formula; space group; theory; result; experimental value
Tl2Hg3S4; C2/c; DFT (r2SCAN); atomic volume 27 Å^3/atom; volume = 25.07 Å³/atom (293 K, diffraction)
In2Na2GeS6; Cc, monoclinic; PBE0; calculated band gap Eg 4.1 eV; band gap = 3.17 eV (powder, 298 K, UV-vis diffuse reflectance)
D022 Al3V; -; OFR2; "cell length a 3.736 angstrom; unit-cell edge length c 8.220 angstrom"; a = 3.78, c = 8.33 Å (D0_22)
LaB6 (lanthanum boride); Pm-3m, cubic; PET-MAD, Reuss's bound at 300 K, on a structure that the potential relaxed and DFT didn't; bulk elastic modulus 131 GPa; bulk modulus = 173 GPa (CaB6 type)